Simulation summary

1. Ni4PtB2S (I4/mcm): DFT (r2SCAN) net spin moment 0.00 μB per atom
2. CaSc8SiS10 (P-1, triclinic): DFT (r2SCAN) volume per atom 20.2 Å^3/atom
3. Ag2Al2TeSe3 (C2, monoclinic): r2SCAN+rVV10 K0 57 GPa
4. FrLaF4 (Pnma): hybrid DFT (HSE06) calculated direct gap Eg^dir 8.34 eV
5. intermetallic La4NiCd (F-43m, cubic): DFT (r2SCAN) volume per atom 29.6 Å^3/atom
6. Co3Si (cobalt silicide) (Pmmm, orthorhombic): DFT (r2SCAN) net spin moment 1.08 μB per atom
7. Sc4Hf2Ta4SnC8 (P2/m, monoclinic), compare: mixture: RPBE RPBE equilibrium volume 14.55 Å^3/atom, formation energy computed using the RPBE functional -0.663 eV/atom, highest RPBE on-site magnetic moment 0.06 μ_B
8. MgIrSi (magnesium iridium silicide) (Pnma, orthorhombic): DFT (r2SCAN) K0 160 GPa
9. YMnFeO4 (yttrium manganese iron oxide) (P4_122, tetragonal): DFT (r2SCAN) K0 152 GPa
10. orthorhombic MnCoSi (Pnma, orthorhombic): DFT (r2SCAN) volume per atom 12.0 Å^3/atom; vs experiment: volume 12.27 Å³/atom (diffraction)
11. Li5Ca4MgSiPN8 (Pm, monoclinic): PBE0 calculated electronic band gap 3.96 eV
12. thiospinel CuIr2S4 (Fd-3m), (110) surface: r2SCAN+rVV10 surface energy γ 1.29 J m-2
13. LiCu15InB15S32 (P-4), (110) surface: DFT (r2SCAN) surface energy γ 0.34 J m-2
14. (010)-oriented Rb2Ge2SiO7 surface (Cc, monoclinic): r2SCAN+rVV10 surface energy γ 0.42 J m-2
15. spinel zinc gallate (Fd-3m, cubic): r2SCAN+rVV10 volume per atom 10.2 Å^3/atom
16. ScNbN2 (scandium niobium nitride) (R-3m, rhombohedral), (10-14) slab: DFT (PBEsol) surface energy γ 1.48 J m-2
17. TiAl2Si (P42/mmc): DFT (r2SCAN) E_form -0.40 eV/atom
18. Tl31In(P2O7)8 (P3, trigonal): DFT (r2SCAN) volume per atom 16.8 Å^3/atom
19. Fe7Rh2Al (P4/mmm), element: Rh: DFT (r2SCAN) γ (most stable face and termination) 2.38 J m-2, work function ϕ of the energetically favoured termination of the easiest-to-form crystal face 4.81 eV, Rh fraction of the lowest-energy surface in top view 20 %
20. Ba3InO (barium indium oxide) (Pm-3m, cubic): DFT (r2SCAN) net spin moment 0.16 μB per atom
21. PbVO4 (lead vanadium oxide) (C2/c, monoclinic): r2SCAN+U shear elastic modulus 26 GPa, Young's modulus 67 GPa
22. Ba4Fe3Cr(SO4)8 (P1, triclinic): r2SCAN+U volume per atom 14.0 Å^3/atom
23. Zr3O (R-3c): DFT (r2SCAN) E_form -1.52 eV/atom
24. KAg2VS4 (potassium silver vanadium sulfide) (I-42m, tetragonal): DFT (r2SCAN) net spin moment 0.00 μB per atom
25. Ag2TiNb2O6F4 (Pc, monoclinic): DFT (r2SCAN) volume per atom 12.7 Å^3/atom
26. KCu2AsS4 (P3_121, trigonal): hybrid DFT (HSE06) volume per atom 21.4 Å^3/atom
27. CsK2Sc9Te12 (C2/m): r2SCAN+rVV10 K0 45 GPa
28. RhGe2 (rhodium germanide) (Cmcm, orthorhombic): DFT (r2SCAN) E_form -0.06 eV/atom
29. Cs11La13N2Se3S20 (Pm): r2SCANh mass density 4.46 g/cm³, E_hull (compound itself excluded from the hull) 35 meV/atom
30. La2WO6 (lanthanum tungsten oxide) (P2_12_12_1, orthorhombic): DFT (r2SCAN) static εr 23.1
31. PbRh3O6 (lead rhodium oxide) (Cmcm, orthorhombic): DFT (r2SCAN) volume per atom 14.0 Å^3/atom
32. intermetallic TiPd3Zn2 (P2/m, monoclinic): DFT (r2SCAN) volume per atom 14.5 Å^3/atom